Computed values

Compound & Symmetry & Case & lab value & Theory & Remark & Volume per atom [Å³/atom] \\
\hline
PbSn$_2$ZnTe$_4$ & P2/m, no. 10 & - & - & r²SCAN & - & 31 \\
Nb$_3$CoNi$_2$Si$_3$ & P3m1, no. 156 & - & - & SevenNet-0 (machine-learned potential) & - & 15 \\
AgCu$_2$Sn$_4$ & C2/m, no. 12 & - & - & GGA-PBEsol & - & 21 \\
beta-MnB & - & +1.5% biaxial strain in the (010) plane & unstrained MnB (Pnma): volume = 8.58 Å³/atom (diffraction) & GGA-PBEsol & - & 8 \\
AgCu4NiSn2 & Pm & +1% biaxial strain in the (010) plane & - & r²SCAN & - & 15 \\
AcCd2BiO6 & R3 & R3 order with 62% unlike pairs & - & MACE-MPA-0 (machine-learned potential) & - & 15 \\
TaNbVWTe$_8$ & Cm, no. 8 & +1.5% biaxial strain in the (100) plane & - & r2SCAN+rVV10 & - & 27 \\
TaAgCu & P4/nmm, no. 129 & -0.5% uniaxial strain along [100] & - & r²SCAN & - & 16 \\
SmOBr & R$\bar{3}$m, no. 166 & - & SmOBr (P4/nmm): volume = 20.50 Å³/atom (diffraction) & SevenNet-l3i5 (machine-learned potential) & - & 24 \\
VMo$_2$NbO$_8$ & P2/m, no. 10 & -0.5% biaxial strain in the (100) plane & - & PET-MAD-S 1.6 (machine-learned potential) & - & 11 \\
BaSrNiSbO$_6$ & F$\bar{4}$3m, no. 216 & +1% biaxial strain in the (001) plane & - & r²SCAN & - & 13 \\
Nb$_{11}$W & Immm, no. 71 & at 5 GPa & - & r²SCAN & - & 17 \\
Nb2TaMo6 & C2/m & -3% uniaxial strain along [100] & - & PET-OMat-S (machine-learned potential) & - & 16 \\
Mn$_2$GaS$_4$ & Fd$\bar{3}$m, no. 227 & - & - & HSE & not the ground state & 19 \\
MgAg2GeS4 & I-42m & - & - & HSE & - & 23 \\
Heusler MnCo$_2$Si & - & +1.2% biaxial strain in the (001) plane & unstrained MnCo2Si (Fm-3m): volume = 11.09 Å³/atom (diffraction) & DFT-LDA & - & 11 \\
RuAl$_5$Cu$_2$ & P$\bar{6}$m2, no. 187 & - & - & GGA-PBEsol & - & 14 \\
C$_{28}$H$_{10}$F$_8$S$_4$ & P2$_1$/c, no. 14 & - & volume = 11.56 Å³/atom (153 K, diffraction) & r2SCAN+D3(BJ) & - & 11 \\
NbMo$_2$PtTe$_8$ & P2/m, no. 10 & - & - & optB88-vdW & - & 28 \\
CrMn3Ni2 & Amm2 & - & - & r²SCAN & - & 11 \\
SrNiCuAu & Pm, no. 6 & +0.5% biaxial strain in the (100) plane & - & DFT-LDA & - & 20 \\
Sc3As2Se & P-3m1 & - & - & SevenNet-l3i5 (machine-learned potential) & - & 21 \\
Mn$_4$Co$_2$PdNi & Amm2, no. 38 & - & - & PET-OMat-S (machine-learned potential) & doubtful: the cells may differ in a second way, such as a distortion that only some of them made, so their differences needn't come from the stated change & 13 \\
SrCoGaO$_6$ & P$\bar{3}$1m, no. 162 & - & - & GGA-PBEsol & - & 13 \\